DFT (PBE) run on ordered Sn₀.₅Si₀.₅O₂ (C222₁), N_O (site 1 of 2), on 1 of 16 sublattice sites finished: lattice constant a = 7.501 Å, lattice constant b = 7.462 Å, lattice constant c = 7.570 Å, mean distance from the doped site to its nearest neighbour = 1.750 Å, change in volume per atom = 0.851 %
DFT (PBE) run on CoPtGeSi (P21) finished: lattice constant a = 4.878 Å, lattice constant b = 4.586 Å, lattice constant c = 5.023 Å, density = 10.64 g/cm³, mean distance to the nearest neighbour = 2.394 Å, β of the conventional cell = 99.73 °
DFT (PBE) run on WMoSe₃S, isolated sheet finished: lattice constant a = 3.287 Å, lattice constant b = 5.686 Å, mean distance to the nearest neighbour = 2.477 Å, height between the outermost atoms = 3.401 Å, mean distance from S to its 3 nearest neighbours = 2.417 Å
DFT (r2SCAN) run on rock-salt MgS (Fm-3m) finished: lattice constant a = 5.195 Å [experiment: a = 5.22 Å (rock-salt (NaCl type))]
DFT (r2SCAN) run on GaAlNP (R3m), Mg_Ga, x_Mg = 25% finished: lattice constant a = 3.409 Å, lattice constant c = 17.99 Å, mean distance from the doped site to its nearest neighbour = 1.963 Å, change in volume per atom = -0.303 %
DFT (PBE) run on Zr₂Co₆Cu₆P₇ (Pm), C_P (site 6 of 7), x_C = 7.14% finished: lattice constant a = 9.182 Å, lattice constant b = 3.572 Å, lattice constant c = 9.109 Å, mean distance from the doped site to its 7 nearest neighbours = 2.189 Å, change in volume per atom = -1.367 %
DFT (PBE) run on Mg6Zn6S5ClSe6 (P3m1), middle pair finished: lattice constant a = 8.211 Å, lattice constant c = 19.91 Å, shortest distance between the two Cl atoms = 5.717 Å
DFT (PBE) run on Si₃CGe₂ (Cm) finished: lattice constant a = 6.354 Å, lattice constant b = 11.03 Å, lattice constant c = 3.640 Å
DFT (PBEsol) run on Rh (Fm-3m) finished: lattice constant a = 3.791 Å, density = 12.54 g/cm³, mean distance to the nearest neighbour = 2.681 Å, shortest distance between two atoms = 2.681 Å [experiment: a = 3.82 Å (fcc), density 12.41 g/cm³ (at STP)]
DFT (PBEsol) run on Ga₂Al₅As₇ (P1), Si_Ga, on 1 of 4 sublattice sites finished: lattice constant a = 5.677 Å, lattice constant b = 6.954 Å, lattice constant c = 8.974 Å, mean distance from the doped site to its 4 nearest neighbours = 2.406 Å, change in volume per atom = 0.057 %
DFT (PBE) run on ordered Si₀.₅Sn₀.₅ (Imm2), (001) biaxial strain, ε∥ = -1.2% finished: lattice constant a = 4.197 Å, lattice constant b = 4.246 Å, lattice constant c = 18.45 Å
DFT (PBEsol) run on Sn₃N₄ (P31c), Bi_Sn (site 1 of 2), on 1 of 12 sublattice sites finished: lattice constant a = 9.185 Å, lattice constant c = 6.596 Å, mean distance from the doped site to its 4 nearest neighbours = 2.176 Å, change in volume per atom = 1.589 %
DFT (PBEsol) run on L11 CuNi finished: lattice constant a = 2.477 Å, lattice constant c = 12.23 Å, density = 9.372 g/cm³, mean distance to the nearest neighbour = 2.477 Å, shortest distance between two atoms = 2.477 Å
DFT (PBEsol) run on ScZnInO₄ (R3m) finished: lattice constant a = 3.401 Å, lattice constant c = 26.43 Å
DFT (PBEsol) run on AuAg₇ (Pmm2) finished: lattice constant a = 2.846 Å, lattice constant b = 4.713 Å, lattice constant c = 9.956 Å
DFT (r2SCAN) run on ordered W₀.₅Mo₀.₅N (P6₃/mmc) finished: lattice constant a = 2.853 Å, lattice constant c = 11.49 Å
DFT (PBEsol) run on Sr₂HfTiO₆ (I4/m) finished: lattice constant a = 5.599 Å, lattice constant c = 8.050 Å, density = 6.549 g/cm³, mean distance to the nearest neighbour = 2.095 Å, mean distance from Sr to its 12 nearest neighbours = 2.823 Å
DFT (PBEsol) run on BiSb₃SeTe₅ (P1) finished: lattice constant a = 4.249 Å, lattice constant b = 7.379 Å, lattice constant c = 10.25 Å
DFT (PBEsol) run on Co3Ru (P63/mmc), Ir substituting for Ru, 1 in 6 finished: lattice constant a = 5.022 Å, lattice constant c = 4.005 Å, mean distance from the doped site to its 12 nearest neighbours = 2.508 Å, change in volume per atom = 0.534 %
DFT (PBE) run on PdAuSn8, (010) film, about 12 Å thick (on the ordered crystal's own axes) finished: lattice constant a = 6.551 Å, lattice constant b = 6.636 Å, mean distance to the nearest neighbour = 2.813 Å, height between the outermost atoms = 8.681 Å
DFT (PBE) run on CdIn₂O₄ (I4₁/amd), Al_In, on 1 of 8 sublattice sites finished: lattice constant a = 6.524 Å, lattice constant c = 9.213 Å, mean distance from the doped site to its 6 nearest neighbours = 1.991 Å, change in volume per atom = -3.474 %
DFT (r2SCAN) run on ilmenite-type MgSnO₃ (R-3), Al_Sn, x_Al = 12.5% finished: lattice constant a = 5.227 Å, lattice constant c = 14.06 Å, mean distance from the doped site to its 6 nearest neighbours = 1.943 Å, change in volume per atom = -1.753 %
DFT (r2SCAN) run on A15 Ti₃Ir finished: lattice constant a = 4.999 Å [experiment: a = 5.008 Å (polycrystal, 295 K, powder XRD)]
rev-vdW-DF2 run on MoSeTe (P-6m2) finished: lattice constant a = 3.416 Å, lattice constant c = 13.55 Å